DFT results

1. YHI₂ (P6₃/mmc, #194): SCAN+rVV10 (remark: doubtful: it includes the strain energy of another functional's geometry) E_form -1.55 eV/atom
2. InAlN2 (P3m1): DFT-LDA electron effective mass m* 0.16 m_0
3. Ba₃SrSbBr₅ (Imm2, #44): DFT (PBEsol) aggregate compressional wave velocity VP 2.941 km/s, shear sound speed (polycrystalline) 1.585 km/s, θD from elastic constants 155.5 K
4. Y₆Zn₃AlGa₂ (Immm, #71), +2.4% uniaxial deformation along [001]: r2SCAN meta-GGA mean density of states in a window of roughly ±0.4 eV centred on EF 0.567 states/eV per atom, total energy per atom referenced to zero strain 4.439 meV/atom, stress along the uniaxial loading direction (positive for tension) 2.608 GPa
5. HgInPS (R3m): TM (remark: doubtful: the gap is so narrow that the bands may be inverted) directionally averaged hole effective mass (harmonic mean) 0.129 m_0
6. Ca2Ga2Se5 (P-3m1): rev-vdW-DF2 volume 26.2 Å^3/atom
7. Be3Mg3S5Te (P3m1): MACE-MPA-0 (machine-learned potential) lowest ω_opt(Γ) (< 0 if imaginary) 39.73 cm^-1
8. β-molybdenum digermanide, strained +4.5% in shear between [001] and [100]: r2SCAN meta-GGA lowest ω_opt(Γ) (< 0 if imaginary) 174.6 cm^-1
9. CdZn3S2Se2 (R3m): AM05+U volume 21.9 Å^3/atom
10. Ta₃In (Cmmm, #65): r2SCAN meta-GGA mass density 14.50 g/cm^3, average distance from each atom to its closest neighbor 2.849 Å, cell length a 3.411 Å, unit cell dimension b 4.707 Å, unit-cell edge length c 9.382 Å, closest interatomic contact involving indium 2.906 Å
11. MoRu₄Al₃ (P4/mmm, #123): HISS mean density of states in a window of roughly ±0.2 eV centred on EF 0.216 states/eV per atom
12. BaLaAgS₃ (Cmcm, #63): PET-OMat-S (machine-learned potential) E_form -1.69 eV/atom
13. Ag4Al4S5O3 (P1): evGW0@PBEsol theoretical bandgap 2.02 eV
14. Ta2V2W3 (R-3m): r2SCAN meta-GGA electron-phonon resistivity at 300 K 12.3 uOhm cm
15. Sr2SnO2S2 (C2/m): mTASK theoretical bandgap 3.90 eV
16. Zn3TeN4 (I-42m): r2SCAN meta-GGA lowest ω_opt(Γ) (< 0 if imaginary) 144.9 cm^-1
17. In3Ga2P5 (R3m): PET-OMat-S (machine-learned potential) volume 24.2 Å^3/atom
18. Ba₄CaTe₅ (I4/mmm, #139): PBE0 theoretical minimum direct band gap 2.931 eV
19. RbAu₂PTe₄ (I222, #23): r2SCAN-L directionally averaged hole effective mass (harmonic mean) 0.728 m_0
20. ScPdCoIn (F4̄3m, #216): DFT (PBEsol) C12 116.3 GPa, C44 77.75 GPa, maximum site-projected spin moment 0.889 Bohr magnetons, VRH Poisson's ratio 0.333, aggregate compressional wave velocity VP 4.860 km/s, shear sound speed (polycrystalline) 2.434 km/s
21. BaGaPO (P3m1, #156): PET-MAD-S 1.6 (machine-learned potential) G_VRH 34.38 GPa, VRH Young's modulus 88.17 GPa, C11 125.8 GPa, C12 42.46 GPa, C13 43.45 GPa, C33 100.5 GPa
22. GaAl3P3Sb (Amm2): MACE-MPA-0 (machine-learned potential) G_VRH 37.55 GPa, VRH Young's modulus 97.17 GPa, max. Γ phonon freq. (computed cell) 407.2 cm^-1, VRH Poisson's ratio 0.294, estimated Vickers hardness (empirical correlation) 5.670 GPa, aggregate compressional wave velocity VP 6.208 km/s
23. Mo₂SSe₂Te (P3m1, #156): r2SCAN+rVV10 (remark: without LO-TO splitting) ω_max(Γ) 365 cm^-1
24. Mg₂VO₃ (C2/m, #12): r2SCAN meta-GGA (remark: doubtful) directionally averaged hole effective mass (harmonic mean) 2.652 m_0
25. MnO2 (Pnnm): r2SCAN meta-GGA net spin moment 0.00 μB/atom
26. Nb₃W₂V (P4/mmm, #123): DFT (PBEsol) lowest ω_opt(Γ) (< 0 if imaginary) 68.24 cm^-1
27. K₂RbBiF₆ (R3, #146): vdW-DF-cx volume 20.3 Å^3/atom
28. Rb2NaInI2Cl2 (P2/m): HSEsol G_VRH 6.57 GPa, VRH Young's modulus 17.21 GPa, max. Γ phonon freq. (computed cell) 165.9 cm^-1, VRH Poisson's ratio 0.310, aggregate compressional wave velocity VP 2.609 km/s, shear sound speed (polycrystalline) 1.369 km/s
29. bromosilane (Pmn2₁, #31): HSE12s theoretical bandgap 5.82 eV
30. Hg₃Zn₃S₂Te₄ (P3m1, #156): r2SCAN meta-GGA volume 28.8 Å^3/atom
31. NaRhO2 (R3m): PET-OMat-S (machine-learned potential) volume 11.5 Å^3/atom; vs experiment: NaRhO2 (R-3m): volume = 10.75 Å³/atom (diffraction)
32. Ti6BSb2 (P-62m): DFT (PBEsol) (remark: without LO-TO splitting) ω_max(Γ) 573 cm^-1